Calculated properties

CuSbS3 (#14); HSE06+D3; average volume per atom 20.4 A^3/atom
ScGeSi (Cmcm); DFT-r2SCAN; average volume per atom 17.7 A^3/atom
2H-WTe2; rev-vdW-DF2; average volume per atom 25.5 A^3/atom
Ca6Fe7V3O24 (#220); r2SCAN+U; average volume per atom 12.1 A^3/atom
Fe2CrAl (#216); DFT-r2SCAN; average volume per atom 12.6 A^3/atom
Sr2YAg5Se6 (#12); DFT-r2SCAN; average volume per atom 24.7 A^3/atom
fcc Ca (#225); DFT-r2SCAN; average volume per atom 43.0 A^3/atom [observed: volume = 43.34 Å³/atom (diffraction)]
Y3Pt (#62); DFT-r2SCAN; average volume per atom 28.0 A^3/atom